MgVRh2 (space group P4/mmm)
functional: optB86b-vdW
density of states within about 0.2 eV of the Fermi level: 1.008 states/eV per atom
mean Fermi velocity: 3.272 10⁵ m/s

Pt2ZnGa2 (space group P-3m1)
functional: r²SCAN
density of states within about 0.2 eV of the Fermi level: 0.270 states/eV per atom

C4SiGe5 (space group Cm)
functional: DFT-LDA
density of states within about 0.2 eV of the Fermi level: 0.101 states/eV per atom

Mg5Y3 (space group I4/mmm), on the lattice of Mg5Sc3
functional: MS2
density of states within about 0.2 eV of the Fermi level: 0.694 states/eV per atom

BaRh2Cu (space group R-3m)
functional: HSE
density of states within about 0.2 eV of the Fermi level: 0.384 states/eV per atom
mean Fermi velocity: 4.436 10⁵ m/s

MnP (space group Cmcm)
functional: WC
density of states within about 0.2 eV of the Fermi level: 0.757 states/eV per atom
mean Fermi velocity: 1.853 10⁵ m/s

Ba2LuWO6 (space group C2/m)
functional: HISS
remark: doubtful: the cells may be in different spin or electronic states, so their differences needn't come from the stated change
density of states within about 0.2 eV of the Fermi level: 0.260 states/eV per atom

V4Ni (space group C2/m), biaxial ε_∥ = +3%, (001) plane
functional: r2SCAN+rVV10
density of states within about 0.2 eV of the Fermi level: 0.969 states/eV per atom
energy relative to the unstrained cell: 20.96 meV/atom
mean in-plane stress, positive in tension: 9.079 GPa

ThCr2Si2-type LaCo2P2 (space group I4/mmm), at 6 GPa
functional: AM05
remark: doubtful: it relaxed to a cell whose proportions differ from the given one's by over 8%
density of states within about 0.2 eV of the Fermi level: 0.536 states/eV per atom
spin polarisation near the Fermi level: -3.29 %
largest spin moment on one atom: 0.664 μB
observed: LaCo2P2 (tetragonal, I4/mmm) at ambient pressure: ordered moment 0.4 μB (for Co)

TiNbRu2 (space group P4/mmm)
functional: OFR2
density of states within about 0.2 eV of the Fermi level: 1.018 states/eV per atom
mean Fermi velocity: 3.181 10⁵ m/s

Pd2HfGe2 (space group I4/mmm)
functional: r²SCAN
density of states within about 0.2 eV of the Fermi level: 0.466 states/eV per atom

Ta2V3 (space group Fmmm), at 12 GPa
functional: rev-vdW-DF2
density of states within about 0.2 eV of the Fermi level: 1.292 states/eV per atom